Calculated properties

[SevenNet-0 (machine-learned potential)] ilmenite-type LiNbO3 in R-3: formation enthalpy = -2.49 eV/atom; vs experimental value: LiNbO3 (rhombohedral, R3c): formation enthalpy -1342 kJ/mol (powder, 298 K, oxide melt solution calorimetry with thermochemical cycle)
[MS2] Ga2AlP3 in #44 (remark: doubtful: it includes the strain energy of another functional's geometry): formation enthalpy = -0.53 eV/atom